First-principles data

Rb2MgSiTe4 in I-42m, tetragonal by TASK → computed band gap 2.68 eV
GeSi2 in P-3m1, +1.5% biaxial strain in the (0001) plane by GLLB-SC → computed band gap 0.88 eV
GaAl3N4 in R3m by evGW@r2SCAN → computed band gap 4.60 eV; vs expt.: Al0.75Ga0.25N (alloy, wurtzite, P63mc): band gap = 5.25 eV (film, 300 K, deep-UV photoluminescence)
AgSc2AsSe2 in I-4m2 by revTPSS → computed band gap 1.05 eV
MgCd2Se2Te in Cmc21, orthorhombic by DFT-PBEsol → computed band gap 0.63 eV
SrPdH6 (strontium palladium hydride) in R-3m, rhombohedral, uniaxial strain ∥ [0001]: -0.75% by DFT-HSE06 → computed band gap 2.73 eV
Cs2Hg3Pb2S8 (cesium mercury lead sulfide) in P-1, triclinic by r2SCAN+rVV10 → computed band gap 1.38 eV
D022 niobium trialuminide, under uniaxial strain of -1.5% in the [100] direction, other dimensions fixed by MS-B86bl → computed band gap 0.00 eV; vs expt.: unstrained NbAl3 (tI8 (Al3Ti type), I4/mmm): band gap = 0 eV (a metal, no gap)
beryllium telluride (BeTe) in P-3m1, trigonal by HSE06+D3 → computed band gap 2.57 eV; vs expt.: BeTe (zincblende, F-43m): band gap = 2.7 eV
Ti2W3 intermetallic in R-3m, rhombohedral, +1% (0001) biaxial strain by PBEsol+DMFT → computed band gap 0.00 eV
beta-hafnium molybdate, (001) plane strained biaxially by +2%, remaining dimensions unchanged by DFT-HSE06 → computed band gap 4.35 eV
Sr2ScSbO6 in C2/m, monoclinic by evGW0@r2SCAN → computed band gap 6.62 eV
AuSn2 intermetallic in R-3m, rhombohedral by DFT (LDA) → computed band gap 0.00 eV; vs expt.: AuSn2 (Pbca): band gap = 0 eV (a metal, no gap)
magnesium boronitride (Mg3BN3) in P63/mmc, hexagonal, uniaxial strain ∥ [1-100]: -1.5% by SCAN0 → computed band gap 3.39 eV
GeSiC2 in P-6m2, -1% uniaxial strain along [11-20] by rev-vdW-DF2 → computed band gap 1.49 eV
LaZrPO6 in P312, trigonal by DD-RSH-CAM → computed band gap 6.22 eV
NbRhSn half-Heusler by PBEsol+DMFT → computed band gap 0.71 eV
Sn3AsO4F3 in R3, rhombohedral, fixed Sn3PO4F3 cell by DFT-PBEsol (remark: doubtful: two programs disagree under PBEsol) → computed band gap 3.18 eV
kotulskite (palladium monotelluride) in P63/mmc, hexagonal, +1.2% (10-10) biaxial strain by DFT-HSE06 → computed band gap 0.00 eV; vs expt.: unstrained PdTe (P63/mmc): band gap = 0 eV (a metal, no gap)
Ca2SeH2 in I4/mmm, tetragonal, fixed Sr2SeH2 cell by DFT-r2SCAN → computed band gap 2.24 eV
TiRhNi2 intermetallic in I4/mmm, tetragonal, fixed TiRhCu2 cell by r2SCAN+rVV10 → computed band gap 0.00 eV
In2Ga4N4SbAs in C2, monoclinic by DFT-r2SCAN → computed band gap 0.00 eV
Au3AlRh2S6 (gold aluminum rhodium sulfide) in C2/m, monoclinic by DFT-HSE06 → computed band gap 1.96 eV
ScHBr2 in P63/mmc by HSE06+D3(BJ) → computed band gap 3.49 eV